Simulation summary

Mg$_{3}$Si$_{2}$GeAs$_{6}$ (No. 157) by MACE-MPA-0 (machine-learned potential) (remark: without LO-TO splitting) → highest optical phonon frequency at Γ 405 cm-1
Y$_{2}$Ge$_{2}$Te$_{5}$ (No. 164) by rVV10 (remark: without LO-TO splitting) → highest optical phonon frequency at Γ 181 cm-1
barium indium niobate (No. 123) by PBEsol (remark: without LO-TO splitting) → highest optical phonon frequency at Γ 736 cm-1
lanthanum monoselenide (No. 225), using the LaS cell parameters by PBE (remark: without LO-TO splitting) → highest optical phonon frequency at Γ 215 cm-1
BiSbSe2Te, sheet, +2.25% biaxial strain in its plane by PBEsol (remark: without LO-TO splitting) → highest optical phonon frequency at Γ 177 cm-1
Na2LiSbO4 (P-6m2), +1% biaxial strain in the (0001) plane by MACE-MPA-0 (machine-learned potential) (remark: without LO-TO splitting) → highest optical phonon frequency at Γ 782 cm-1
PtS2 (P-3m1), +1% uniaxial strain along [1-100] by GFN1-xTB (tight binding) (remark: without LO-TO splitting) → highest optical phonon frequency at Γ 450 cm-1 [measured: PtS2 (P-3m1): highest zone-centre phonon 343 cm⁻¹ (film, Raman)]
SnGeS$_{2}$ (No. 31) by rVV10 (remark: without LO-TO splitting) → highest optical phonon frequency at Γ 294 cm-1
beta-brass (ZnCu) (No. 221) by PET-OMat-S (machine-learned potential) (remark: without LO-TO splitting) → highest optical phonon frequency at Γ 195 cm-1
rock-salt columbium carbide by CHGNet 0.3.0 (machine-learned potential) (remark: without LO-TO splitting) → highest optical phonon frequency at Γ 96 cm-1 [measured: zone-centre TO phonon 17 THz (zone-centre optical mode, TO and LO not distinguished)]
Bi$_{2}$Sb$_{2}$S$_{3}$Te$_{3}$ (No. 160) by PBE+D3(BJ) (remark: without LO-TO splitting) → highest optical phonon frequency at Γ 240 cm-1
Zn$_{2}$STe (No. 115) by rev-vdW-DF2 (remark: without LO-TO splitting) → highest optical phonon frequency at Γ 258 cm-1
vanadium(IV) sulfide (No. 164) by LDA (remark: without LO-TO splitting) → highest optical phonon frequency at Γ 451 cm-1 [measured: highest zone-centre phonon 390 cm⁻¹ (powder, 5 K, far-infrared absorption in a CsI pellet)]
Mg3Al2N4 (C2/c), -2.25% biaxial strain in the (010) plane by PBEsol (remark: without LO-TO splitting) → highest optical phonon frequency at Γ 811 cm-1
KNbSe$_{2}$ (No. 194), biaxially strained by -3% in the (0001) plane by PBE (remark: without LO-TO splitting) → highest optical phonon frequency at Γ 309 cm-1
MgZnO$_{2}$ (No. 123), biaxially strained by +3% in the (001) plane, cell otherwise fixed by PBE (remark: without LO-TO splitting) → highest optical phonon frequency at Γ 470 cm-1
Pb$_{4}$GeSe$_{3}$Te$_{2}$ (No. 8), using the Pb$_{4}$SnSe$_{3}$Te$_{2}$ cell parameters by PET-OMAD-S (machine-learned potential) (remark: without LO-TO splitting) → highest optical phonon frequency at Γ 170 cm-1
Ca$_{2}$ZrNbO$_{6}$ (No. 87) by SevenNet-l3i5 (machine-learned potential) (remark: without LO-TO splitting) → highest optical phonon frequency at Γ 726 cm-1
gallium monosulfide, two-dimensional crystal by LDA (remark: without LO-TO splitting) → highest optical phonon frequency at Γ 374 cm-1
Ge3Si (P-6m2), +1% uniaxial strain along [0001] by PBEsol (remark: without LO-TO splitting) → highest optical phonon frequency at Γ 446 cm-1
Ca$_{3}$Cd (No. 225) by PET-OMat-S (machine-learned potential) (remark: without LO-TO splitting) → highest optical phonon frequency at Γ 174 cm-1
Al$_{4}$InN$_{5}$ (No. 166) by PET-OMat-S (machine-learned potential) (remark: without LO-TO splitting) → highest optical phonon frequency at Γ 780 cm-1
Pb$_{3}$La$_{3}$TlGa$_{2}$ (No. 143) by PET-OMAD-S (machine-learned potential) (remark: without LO-TO splitting) → highest optical phonon frequency at Γ 147 cm-1
Pt$_{3}$Ni$_{3}$Si$_{2}$ (No. 47) by PET-OMat-S (machine-learned potential) (remark: without LO-TO splitting) → highest optical phonon frequency at Γ 325 cm-1
SrPbTi$_{2}$S$_{6}$ (No. 123) by PET-MAD-S 1.6 (machine-learned potential) (remark: without LO-TO splitting) → highest optical phonon frequency at Γ 393 cm-1
AlGaN2 (P3m1) by r²SCAN+rVV10 (remark: without LO-TO splitting) → highest optical phonon frequency at Γ 724 cm-1
TaWC$_{2}$ (No. 123), biaxially strained by +1.5% in the (001) plane, cell otherwise fixed by PBEsol (remark: without LO-TO splitting) → highest optical phonon frequency at Γ 621 cm-1
CuSnO$_{2}$ (No. 99) by LDA (remark: doubtful: it relaxed to a cell whose proportions differ from the given one's by over 8%; without LO-TO splitting) → highest optical phonon frequency at Γ 549 cm-1
AsGa3N4 (P3m1) by PBEsol (remark: without LO-TO splitting) → highest optical phonon frequency at Γ 611 cm-1
indium(II) telluride (No. 187), using the InSe cell parameters by SevenNet-l3i5+D3(BJ) (machine-learned potential) (remark: without LO-TO splitting) → highest optical phonon frequency at Γ 226 cm-1
rock-salt TaC (Fm-3m) by MACE-MPA-0 (machine-learned potential) (remark: without LO-TO splitting) → highest optical phonon frequency at Γ 448 cm-1
Pb$_{2}$SeTe (No. 115) by PBEsol (remark: without LO-TO splitting) → highest optical phonon frequency at Γ 121 cm-1